DFT results

formula; space group; case; functional; remark; result; measured
AgLi5Sb2; P-4m2; -; r2SCAN meta-GGA; -; atomic volume 17.8 A^3/atom; -
Nb4S18ScTa; Pm; -; r2SCAN meta-GGA; -; "energy width of the hyperbolic regime 0.62 eV; C* 5; L* 61; CIELAB red–green component 5; CIE b* -1; plasma energy (minimum over polarisation directions) 0.48 eV"; -
Ruddlesden-Popper Ba2O4Zr; I4/mmm; -; HSE06 hybrid DFT; -; "computed minimum direct band gap 4.79 eV; computed E_g (with SOC) 4.61 eV"; -
Bi2Ti4O11; C2/c; temperature: 300; Boltzmann equation in the hybrid HSE06; -; "mean phonon thermal conductivity at 300 K from Boltzmann transport with the HSE06 hybrid functional 2.75 W/(m K); lattice thermal conductivity along the least conductive direction at 300 K (BTE, HSE06) 2.25 W/(m K); HSE06 Boltzmann-transport lattice thermal conductivity anisotropy (highest/lowest direction) at 300 K 1.45; HSE06 average phonon linewidth-to-frequency ratio at 300 K 3.8 %; off-diagonal share of the phonon thermal conductivity at 300 K calculated with HSE06 33 %"; -
(001)-oriented P2SnTeZn2 surface; I-4m2; -; r²SCAN+rVV10; may be polar; surface energy γ 1.58 J/m^2; -
C3V4; Cmmm; spin-orbit: if heavy; linear response in r²SCAN; -; electron-phonon coupling strength from r²SCAN with any correction for spin-orbit interaction 0.49; -
Al8BeO16Zn3; P6_3mc; -; r2SCAN meta-GGA; -; "pressure coefficient of the mean refractive index -1.10 10⁻³ per GPa; maximum stress-optic coefficient 2.13 per TPa; maximum M_2 (longitudinal acoustic mode) 0.38 10⁻¹⁵ s³/kg; maximum Brillouin figure of merit n⁷p²/(ρv) 1.6 10⁻⁹ m² s/kg"; -
BiO9V3; C2/m; -; r²SCAN+rVV10; -; atomic volume 12.6 A^3/atom; -
Ge2Li3Sn; Cmcm; -; r2SCAN meta-GGA; -; "energy width of the hyperbolic regime 1.57 eV; C* 2; L* 81; CIELAB red–green component 0.00; CIE b* -2; plasma energy (minimum over polarisation directions) 3.30 eV"; -
As6Cs3P; P4_1; -; r²SCAN+rVV10; -; "pressure coefficient of the mean refractive index 92.80 10⁻³ per GPa; maximum stress-optic coefficient 92.73 per TPa; maximum M_2 (longitudinal acoustic mode) 269.80 10⁻¹⁵ s³/kg; maximum Brillouin figure of merit n⁷p²/(ρv) 1505.7 10⁻⁹ m² s/kg"; -
HfN2Nb; P6_3/mmc; -; r2SCAN meta-GGA; -; ΔE_f -1.50 eV per atom; -
CuBe2BS4; Pmn21; -; Boltzmann equation in the hybrid HSE06; -; "coherence fraction κ_C/κ_L at 300 K (HSE06, BTE) 1.32 %; HSE06 Boltzmann-transport lattice thermal conductivity anisotropy (highest/lowest direction) at 300 K 1.19; lattice thermal conductivity along the least conductive direction at 300 K (BTE, HSE06) 16.12 W/(m K); mode-averaged relative phonon linewidth ⟨Γ/ω⟩ (HSE06 + BTE, 300 K) 0.87 %; κ_l,avg (HSE06, T = 300 K) 17.5 W/(m K)"; -
W2O5; C2/c; -; r²SCAN+U; -; "site magnetic moment (max.) 0.38 Bohr magnetons; saturation magnetic polarisation J_s 0.00 T; ferromagnetic stabilization energy relative to the lowest competing magnetic order -4 meV per magnetic atom"; -
GeRu2Zr; Fm-3m; -; r²SCAN+rVV10; -; "crystal density 10.07 g/cc; formation energy ΔE_cp relative to the most competing phases -22 meV/atom; cohesive energy of the solid 6.53 eV per atom"; -
S2SeTeW2; Cm; -; r²SCAN+rVV10; -; ΔE_f -0.62 eV per atom; -
AsCdP; I2_12_12_1; -; r²SCAN+rVV10; -; atomic volume 23.4 A^3/atom; -
TlCrSnS4; Pm; -; time-dependent r²SCAN; -; energy of the dominant peak in the electron energy-loss spectrum from time-dependent DFT 18.7 eV; -
AlOZr6; R-3; -; r2SCAN meta-GGA; -; "spread of the SC gap Δ(k) over the FS (r2SCAN, incl. any SOC correction) 45 %; clean-limit λ_L (r2SCAN, SOC-corrected where applicable) 98 nm; ξ_0 (clean limit, r2SCAN + any SOC correction) 74 nm; λ × mean-squared phonon energy from r2SCAN (SOC correction included, if any) 221 meV²; α²F-weighted log-average phonon energy from r2SCAN, including any correction for SOC 15.8 meV"; -
N2ScZr; P6_3/mmc; -; r²SCAN+rVV10; -; "crystal density 5.86 g/cc; formation energy ΔE_cp relative to the most competing phases 67 meV/atom; cohesive energy of the solid 7.06 eV per atom; DOS at the Fermi level 0.23 per eV per atom"; -
(211)-oriented Ba2HgO4 surface; I4/mmm; -; r2SCAN meta-GGA; -; surface energy γ 0.67 J/m^2; -
dilithium acetylide; P6_3/mmc; -; r²SCAN+rVV10; -; net spin moment 0.00 μ_B/atom; -
Bi2F3O; Pn-3m; -; r²SCAN+rVV10; -; net spin moment 0.00 μ_B/atom; -
potassium cuprate(III); Pmmm; -; r²SCAN+U; -; bulk elastic modulus 63 GPa; -
(20-21)-oriented MoZn2 surface; P6_3/mmc; -; r2SCAN meta-GGA; -; surface energy γ 2.07 J/m^2; -
6R-TaS2; R3m; -; r²SCAN+rVV10; -; "energy width of the hyperbolic regime 0.60 eV; CIE b* 2; plasma energy (minimum over polarisation directions) 0.48 eV; ω_p,mid/ω_p,max (principal values) 0.95; visible light transmission (VLT) at 10 nm film thickness 65 %; polarization contrast in reflectance at 633 nm 11 points"; -
scandium pyrosilicate; P2_1/c; -; r2SCAN meta-GGA; without LO-TO splitting; highest-frequency Γ mode without LO–TO splitting 1209 1/cm; -
(10-13)-oriented BaNi9P5 surface; P6_3/mmc; without spin polarization; r2SCAN meta-GGA; -; surface energy γ 1.42 J/m^2; -
AuAlSnTe4; C2; -; strained cells' stresses (r²SCAN+rVV10); -; P-wave modulus M as provided to AMSET 32 GPa; -
CsF7GaMn; C2; temperature: 300; Boltzmann equation in PET-OMat, on a structure that the potential relaxed and DFT didn't; without scattering by spins; "BTE-calculated LTC along the b axis at 300 K using a machine-learning force field (MLFF) 0.51 W/(m K); c-axis phonon thermal conductivity κ_ph at T = 300 K (Boltzmann transport equation, MLFF) 1.37 W/(m K)"; -
Ga3KP4Zn; R3m; temperature: 300; Boltzmann equation in PET-MAD, on a structure that the potential relaxed and DFT didn't; -; "wave-like tunneling fraction of κ_L at 300 K from the Boltzmann transport equation with a machine learning potential 2.05 %; MLIP-BTE ratio of four-phonon to total scattering for heat-conducting modes at T = 300 K 16.2 %; phonon mean free path at 50% cumulative lattice thermal conductivity at 300 K (BTE, machine-learning potential) 33.6 nm; phonon thermal conductivity along a at 300 K from the BTE with MLIP force constants 11.04 W/(m K); BTE-calculated LTC along the b axis at 300 K using a machine-learning force field (MLFF) 11.04 W/(m K); c-axis phonon thermal conductivity κ_ph at T = 300 K (Boltzmann transport equation, MLFF) 1.74 W/(m K)"; -
(10-10)-oriented 2H-barium manganese trioxide surface; P6_3/mmc; -; r²SCAN+U; -; surface energy γ 0.65 J/m^2; -
wurtzite cadmium monoxide; -; -; r2SCAN meta-GGA; -; bulk elastic modulus 100 GPa; CdO (Fm-3m): bulk modulus = 147 GPa (powder, high-pressure X-ray diffraction)